1. SnSiGe2 in P3m1, +2.4% uniaxial strain along [11-20]: DFT (PBE) mean transverse normal strain -0.499 %
2. tetragonal Pt₂CuAl in P4/mmm, +3.6% uniaxial strain along [001]: r²SCAN+rVV10 (remark: doubtful) average Fermi velocity 5.756 10⁵ m/s
3. monoclinic FeCo₄ in C2/m, +3% uniaxial strain along [100], other dimensions held: MEAM (force field) strain energy 11.70 meV atom⁻¹, uniaxial stress (+ tensile, − compressive) 10.14 GPa
4. CsCl-type LiAg in Pm-3m: revPBE+D3(BJ) near-Fermi-level density of states (DOS, window half-width ≈ 0.2 eV) 0.292 states/eV per atom, polycrystalline shear modulus in the Voigt-Reuss-Hill approximation 23.89 GPa, Young's modulus (Voigt–Reuss–Hill average) 63.59 GPa, C11 75.39 GPa, C12 56.48 GPa, C44 43.60 GPa
5. SiGe in P-6m2: GFN1-xTB (tight binding) (remark: without LO-TO splitting) highest optical phonon frequency at Γ 380 1/cm [observed: Si0.5Ge0.5 (diamond-type random alloy, Fd-3m): highest zone-centre phonon = 490 cm⁻¹ (film, 300 K, Raman scattering)]
6. monoclinic PtNi₃Si₄ in Pm: RPBE near-Fermi-level density of states (DOS, window half-width ≈ 0.2 eV) 0.269 states/eV per atom
7. cubic K₂TaVO₆ in Fm3̄m: DFT-LDA (remark: doubtful) reciprocal of the direction-averaged inverse hole effective mass 1.417 mₑ
8. orthorhombic Pb₂ZrTiO₆ in Pmm2: DFT (PBE) length of lattice vector a 4.034 Å, cell parameter along the b axis 7.987 Å, unit cell dimension c 4.451 Å, ρ_calc 7.520 g cm⁻³, average nearest-neighbor distance 2.044 Å
9. TaNbC2 in R-3m, +3% uniaxial strain along [11-20], other dimensions held: DFT (PBEsol) near-Fermi-level density of states (DOS, window half-width ≈ 0.2 eV) 0.352 states/eV per atom, average Fermi velocity 7.271 10⁵ m/s, strain energy 17.82 meV atom⁻¹, uniaxial stress (+ tensile, − compressive) 16.93 GPa
10. cubic SnSiO₄ in F4̄3m: RPBE (remark: doubtful) reciprocal of the direction-averaged inverse hole effective mass 2.562 mₑ
11. tetragonal VMoZn₆ in P4/mmm, +1.6% biaxial strain in the (100) plane: PET-MAD-S 1.6 (machine-learned potential) cell volume per atom 13.9 Å³ per atom
12. MgZnSc4Se8 in F-43m: DFT (PBEsol) average electron effective mass 0.25 mₑ
13. TiSi2O6 in C2, -3.6% uniaxial strain along [010]: rigid-ion Morse (force field) cell volume per atom 13.9 Å³ per atom
14. C15 ZrZn₂: DFT (PBE) polycrystalline Poisson's ratio ν (Hill average) 0.283, isotropic aggregate V_P 4.899 km/s, polycrystalline transverse sound velocity 2.697 km/s, θ_D from elastic constants 348.7 K [observed: Debye temperature = 340 K (single crystal, calorimetric, T^3 term of the specific heat below 7 K)]
15. Ti3AlN in Pm-3m, +2% uniaxial strain along [110]: DFT (PBEsol) ρ_calc 4.476 g cm⁻³, average nearest-neighbor distance 2.206 Å, distance from aluminum to the closest atom in its first coordination shell 2.870 Å, longest Al–X distance (X = first-shell neighbor) 2.947 Å, mean transverse normal strain -0.788 %
16. trigonal Ga₃AlIn₂N₆ in P31m, +3% uniaxial strain along [1-100]: r2SCAN meta-GGA cell volume per atom 12.7 Å³ per atom
17. trigonal SrMn₂As₂ in P3̄m1: DFT-LDA (remark: not the ground state) cell volume per atom 18.7 Å³ per atom
18. rhombohedral AlB₅N₆ in R3: DFT (PBEsol) reciprocal of the direction-averaged inverse hole effective mass 0.753 mₑ
19. monoclinic Bi₄Ti₃O₁₂ in C2/m, at 12 GPa: DFT (PBE) cell volume per atom 12.0 Å³ per atom [observed: Bi4Ti3O12 (Fmmm) at ambient pressure: volume = 12.97 Å³/atom (diffraction)]
20. monoclinic CsLuC₂O₆ in C2/c, +1% uniaxial strain along [100]: HSE06@PBE computed E_gap 6.55 eV
21. tetragonal CaSrZr₂O₆ in P4/mmm, at 3 GPa: DFT (PBE) (remark: doubtful) reciprocal of the direction-averaged inverse hole effective mass 1.280 mₑ
22. rock-salt PbSe, +1% biaxial strain in the (111) plane: DFT-LDA cell volume per atom 27.7 Å³ per atom [observed: unstrained PbSe (Fm-3m): volume = 28.67 Å³/atom (298 K, diffraction)]
23. trigonal Zn₄S₃Se in P3m1: Stillinger-Weber (force field) cell volume per atom 20.6 Å³ per atom
24. orthorhombic ScTaO₄ in Pnc2, +1.6% uniaxial strain along [001], other dimensions held: MACE-MPA-0 (machine-learned potential) (remark: without LO-TO splitting) highest optical phonon frequency at Γ 813 1/cm
25. hexagonal Mg₅In in P6̄2m, -1.5% uniaxial strain along [0001]: DFT (PBE) strain energy 0.480 meV atom⁻¹, uniaxial stress (+ tensile, − compressive) -0.668 GPa
26. PdRu3GeSi3 in Pm: DFT (PBE) (remark: doubtful: it includes the strain energy of another functional's geometry) formation energy from the elements -0.49 eV atom⁻¹
27. VSnS3Se in P3m1: optB86b-vdW computed E_gap 0.00 eV
28. Al2PAs in P-4m2: PET-OMAD-S (machine-learned potential) (remark: without LO-TO splitting) highest optical phonon frequency at Γ 409 1/cm
29. Sb2SeTe2, sheet: DFT-LDA (remark: doubtful) ionisation energy 5.57 eV
30. triclinic Nd₂Mn₆Rh₆P₇ in P1̄: DFT (PBE) formation energy from the elements -0.76 eV atom⁻¹
31. tetragonal Sr₃HfRuO₇ in I4mm: MACE-MPA-0 (machine-learned potential) compression modulus 136 GPa
32. Fe9Pt2Co in P4/mmm: DFT-LDA near-Fermi-level density of states (DOS, window half-width ≈ 0.4 eV) 0.976 states/eV per atom, spin polarization P close to the Fermi level -37.03 %, largest local magnetic moment (spin contribution) 2.740 μB